Calculated properties

Compound, Space group, Functional, Remark, Result, measured
paraelectric BaAl2O4, -, HSE, -, formation energy -3.17 eV/atom, "BaAl2O4 (hexagonal, P63): formation enthalpy -2324.2 kJ/mol (298 K)"
rhombohedral TiSe2, "R-3m, #166", r2SCAN+D4, -, formation energy -1.30 eV/atom, -
rhombohedral NaSbF6, "R-3, #148", r²SCAN, without LO-TO splitting, highest zone-center phonon frequency 647 cm-1, -
monoclinic AgGeBSe4, "Pc, #7", r2SCAN+rVV10, -, calculated least direct gap 1.81 eV, -
orthorhombic SrCeO3, -, HSE, -, calculated least direct gap 4.22 eV, -
orthorhombic SrHgTi2O6, "Pmc2_1, #26", r²SCAN, -, formation energy -2.76 eV/atom, -
monoclinic Na2V3O6F5, "Cc, #9", r²SCAN, -, volume 12.1 Å³/atom, -
CuMgGaTe3, C2221, HSE, -, formation energy -0.61 eV/atom, -
tetragonal Y2IrH2, "I4/mmm, #139", r²SCAN, -, volume 14.9 Å³/atom, -
tetragonal LiSeH, "P4_1, #76", r2SCAN+rVV10, -, change of the mean refractive index with pressure 30.76 10⁻³ per GPa; largest acousto-optic figure of merit for longitudinal sound 38.58 10⁻¹⁵ s³/kg; largest Brillouin figure n⁷p²/ρv 693 10⁻⁹ m² s/kg, -
orthorhombic Sr2OsN3, "Immm, #71", rev-vdW-DF2, -, net magnetic moment 0.00 μB/atom, -
InOI, Pmmn, "derived from a calculation of effective masses (r2SCAN on HSE06+D3's structure, without spin-orbit coupling)", -, mean electron mass within the layers in r2SCAN 0.24 mₑ, -
LiPbP, P63/mmc, r2SCAN+rVV10, -, net magnetic moment 0.00 μB/atom, -
rhombohedral NaBiF4, "R-3m, #166", GGA-PBE, -, density 5.40 g/cm³; energy above competing phases 46 meV/atom; cohesive energy 3.89 eV/atom, -
hexagonal GeH, "P6_3mc, #186", r2SCAN+D4, -, volume 17.2 Å³/atom, -
CuGaCl4, P-42c, the Bethe-Salpeter equation (on r2SCAN's bands), -, binding energy of the lowest singlet exciton by the Bethe-Salpeter equation 0.727 eV; height of the first bright exciton above the lowest singlet 0.000 meV; separation of the lowest singlet from the first that isn't dark 0.000 meV; total oscillator strength of the first bright exciton 0.31 per nm³; best-polarised oscillator strength of the first bright exciton 0.9 per nm³; height of the lowest singlet exciton above the lowest triplet 96.5 meV, -
ZrSiO4, I41/amd, r2SCAN+rVV10, -, net magnetic moment 0.00 μB/atom, -
rhombohedral Sr3InRhO6, "R-3c, #167", r2SCAN+rVV10 with independent particles and HSE06's gap, -, electronic permittivity by independent particles 4.32; Abbe number 26.4; spread of the onset of absorption between polarisations 0.03 eV; absorption coefficient at 589 nm 0.00 per μm, -
monoclinic Rb2Po2O5, "P2_1/c, #14", r²SCAN, -, net magnetic moment 0.00 μB/atom, -
cubic Cs2SeF6, "Fm-3m, #225", r2SCAN+rVV10, -, net magnetic moment 0.00 μB/atom, -
HfCu, P4/nmm, r²SCAN, -, resistivity at 300 K of a square wire 8 nm wide in r2SCAN 25.4 μΩ cm, -
tetragonal RbZn4As3, "P4/mmm, #123", HSE, -, calculated band gap 0.69 eV, "band gap 0.58 eV (polycrystal, Arrhenius fit of intrinsic resistivity above 595 K)"
triclinic KNaBe2F6, "P1, #1", "HSE06, on the structure from r2SCAN+rVV10, of the electrons alone, at long wavelengths", -, refractive index in HSE06 1.316; birefringence in HSE06 0.007, -
tetragonal CaCuO2, "P4/mmm, #123", rev-vdW-DF2, -, formation energy -1.95 eV/atom, -